The neutral H interstitial in β-Na2ThF6 (27 atoms/cell) was studied in CAM-B3LYP, where its computed widest gap in the density of states around E$_F$ equals 8.981 eV, its computed occupied-unoccupied gap equals 3.251 eV, its total magnetization of the cell equals 1 Bohr magnetons and its largest local spin magnetic moment μ$_{spin}$ equals 0.370 Bohr magnetons.
Within LC-ωPBE, the neutral point defect $\mathrm{Rb_{i}}$ in Rb$_3$PtH$_5$ in P4/mbm (36-atom cell) is found to have a computed widest gap in the density of states around E$_F$ of 5.825 eV and a computed occupied-unoccupied gap of 0.000 eV.
Within HSE06, the point defect $\mathrm{Sb_{Se}}$ in ordered Mg$_{0.75}$Cd$_{0.25}$Se in P-43m (1 in 16) is found to have a computed widest gap in the density of states around E$_F$ of 1.012 eV, a computed occupied-unoccupied gap of 0.913 eV, a total magnetization of the cell of 1 Bohr magnetons and a largest local spin magnetic moment μ$_{spin}$ of 0.324 Bohr magnetons.
Within HISS, Ni substituting for Al (site 2 of 3) in Al4CO4 in Cmc21 (1 in 24) is found to have a computed widest gap in the density of states around E$_F$ of 3.131 eV, a computed occupied-unoccupied gap of 3.131 eV, a total magnetization of the cell of 3 Bohr magnetons and a largest local spin magnetic moment μ$_{spin}$ of 1.907 Bohr magnetons.
Cd$_2$Zn$_2$SeTe$_3$ in P-4m2 was studied in PBEsol+D3(BJ), where its computed widest gap in the density of states around E$_F$ equals 0.616 eV and its computed occupied-unoccupied gap equals 0.616 eV.
Cl substituting for O in SrLa2RuO6 in R-3 (1 in 24) was studied in N12-SX (remark: doubtful), where its computed widest gap in the density of states around E$_F$ equals 1.607 eV and its computed occupied-unoccupied gap equals 1.607 eV.
Within r2SCAN, the neutral point defect $\mathrm{Vac_{Sc}}$ (site 1 of 2) in YSc$_2$In$_3$N$_6$ in Cm (24-atom cell) is found to have a computed widest gap in the density of states around E$_F$ of 0.802 eV and a computed occupied-unoccupied gap of 0.000 eV.
Within optB88-vdW, the neutral point defect $\mathrm{Se_{S}}$ (site 1 of 4) in Hf$_2$PtS$_4$Se$_2$ in P3m1 (36-atom cell) is found to have a computed widest gap in the density of states around E$_F$ of 0.341 eV and a computed occupied-unoccupied gap of 0.341 eV.
Within TPSSh, Sr2SiO4 in Fddd is found to have a computed widest gap in the density of states around E$_F$ of 5.203 eV and a computed occupied-unoccupied gap of 5.203 eV.
Within HSE06, a neutral Sb-on-As antisite in Ga4AsSb3 in P-4m2 (32-atom cell) is found to have a computed widest gap in the density of states around E$_F$ of 0.774 eV and a computed occupied-unoccupied gap of 0.774 eV. When undoped GaAs0.25Sb0.75 (alloy, F-43m) is measured, the band gap is 0.68 eV (polycrystal, 300 K, optical).
Within r2SCANh, clinopyroxene magnesium metagermanate is found to have a computed widest gap in the density of states around E$_F$ of 4.366 eV and a computed occupied-unoccupied gap of 4.366 eV. Experiment gives MgGeO3 (Pbca) an optical gap of 5.68 eV (polycrystal, 295 K, diffuse reflectance).
Within HISS, the neutral point defect $\mathrm{Vac_{Y}}$ (site 3 of 3) in LaY$_3$O$_6$ in R3 (70-atom cell) is found to have a computed widest gap in the density of states around E$_F$ of 3.349 eV, a computed occupied-unoccupied gap of 2.888 eV, a total magnetization of the cell of 3 Bohr magnetons and a largest local spin magnetic moment μ$_{spin}$ of 0.782 Bohr magnetons.
The neutral point defect $\mathrm{Cu_{Y}}$ in LaYCu$_2$O$_2$Te$_2$ in P4mm (32-atom cell) was studied in HSE06 (remark: doubtful: the moment doesn't fit the electron count, so bands are partly filled on this k-mesh), where its computed widest gap in the density of states around E$_F$ equals 1.922 eV, its computed occupied-unoccupied gap equals 0.000 eV, its total magnetization of the cell equals 1.508 Bohr magnetons and its largest local spin magnetic moment μ$_{spin}$ equals 0.164 Bohr magnetons.
Hg2Zn4S5Se in P3m1 was studied in HSE06, where its computed widest gap in the density of states around E$_F$ equals 1.679 eV and its computed occupied-unoccupied gap equals 1.679 eV.
Within LDA+U, Sn substituting for Ge in rutile GeO2 in P42/mnm (1 in 8) is found to have a computed widest gap in the density of states around E$_F$ of 1.329 eV and a computed occupied-unoccupied gap of 1.329 eV. When undoped GeO2 (rutile, P42/mnm) is measured, the band gap is 4.68 eV (10 K, optical absorption).
P substituting for N (site 2 of 4) in YScN2 in P2/m (1 in 12) was studied in HISS, where its computed widest gap in the density of states around E$_F$ equals 0.969 eV and its computed occupied-unoccupied gap equals 0.969 eV.
W$_3$MoSSe$_7$ in Pm was studied in HSE06, where its computed widest gap in the density of states around E$_F$ equals 1.426 eV and its computed occupied-unoccupied gap equals 1.426 eV.
Within HSE06, CaSn$_2$S$_3$ in I4/mmm is found to have a computed widest gap in the density of states around E$_F$ of 0.566 eV and a computed occupied-unoccupied gap of 0.566 eV.
The neutral point defect $\mathrm{Vac_{In}}$ (site 3 of 5) in In$_5$GaP$_5$As in Pmm2 (24-atom cell) was studied in r2SCAN, where its computed widest gap in the density of states around E$_F$ equals 0.613 eV and its computed occupied-unoccupied gap equals 0.000 eV.
Within HSE06, LaScTl2Se4 in P2/m, no. 10 is found to have a computed widest gap in the density of states around E$_F$ of 1.476 eV and a computed occupied-unoccupied gap of 1.476 eV.
Within HSE06, Zn$_7$S$_6$Se in Cm is found to have a computed widest gap in the density of states around E$_F$ of 3.119 eV and a computed occupied-unoccupied gap of 3.119 eV.
Within HSEsol, the point defect $\mathrm{Br_{O}}$ (site 1 of 3) in a sheet of arsenic dioxide (1 in 16) is found to have a computed widest gap in the density of states around E$_F$ of 2.312 eV, a computed occupied-unoccupied gap of 1.635 eV, a total magnetization of the cell of 1 Bohr magnetons and a largest local spin magnetic moment μ$_{spin}$ of 0.405 Bohr magnetons.
Within WC, Zn substituting for B in CrGaB2O6 in R-3 (1 in 8) is found to have a computed widest gap in the density of states around E$_F$ of 1.652 eV and a computed occupied-unoccupied gap of 0.000 eV.
Within HSE06, the neutral point defect $\mathrm{Vac_{Sc}}$ (site 1 of 5) in Y$_3$Sc$_5$N$_8$ in Cm (32-atom cell) is found to have a computed widest gap in the density of states around E$_F$ of 1.330 eV and a computed occupied-unoccupied gap of 0.000 eV.
The neutral point defect $\mathrm{Vac_{F}}$ in RuGaF$_6$ in R-3 (32-atom cell) was studied in HSE06 (remark: doubtful), where its computed widest gap in the density of states around E$_F$ equals 1.373 eV.
The point defect $\mathrm{Fe_{Mg}}$ in magnesium aluminate in I4$_1$/amd (1 in 4) was studied in HSE06, where its computed widest gap in the density of states around E$_F$ equals 3.730 eV, its computed occupied-unoccupied gap equals 3.730 eV, its total magnetization of the cell equals 4 Bohr magnetons and its largest local spin magnetic moment μ$_{spin}$ equals 3.627 Bohr magnetons.
Within r2SCAN+D4, the point defect $\mathrm{P_{Se}}$ in Ag$_3$TeSe$_3$Br in R3m (1 in 12) (remark: doubtful) is found to have a computed widest gap in the density of states around E$_F$ of 0.617 eV.
A neutral Cd-on-Zn antisite in Mg2CdZnTe4 in Amm2 (48-atom cell) was studied in HISS+SOC, where its computed widest gap in the density of states around E$_F$ equals 2.370 eV and its computed occupied-unoccupied gap equals 2.370 eV.
BaNiO2 in Cmcm, no. 63 was studied in HSEsol, where its computed widest gap in the density of states around E$_F$ equals 2.601 eV and its computed occupied-unoccupied gap equals 2.601 eV.
Within HSE06, the neutral point defect $\mathrm{Ca_{Sr}}$ in SrCaMgPSb in Cc (30-atom cell) is found to have a computed widest gap in the density of states around E$_F$ of 1.522 eV and a computed occupied-unoccupied gap of 1.522 eV.
Within PBEsol, a neutral S-on-Se antisite (site 1 of 4) in Ge6SSe4Te in P3m1 (36-atom cell) is found to have a computed widest gap in the density of states around E$_F$ of 0.231 eV and a computed occupied-unoccupied gap of 0.231 eV.
A neutral K vacancy (site 1 of 2) in K2CaSnO4 in P2/m (32-atom cell) was studied in r2SCAN, where its computed widest gap in the density of states around E$_F$ equals 2.832 eV and its computed occupied-unoccupied gap equals 0.000 eV.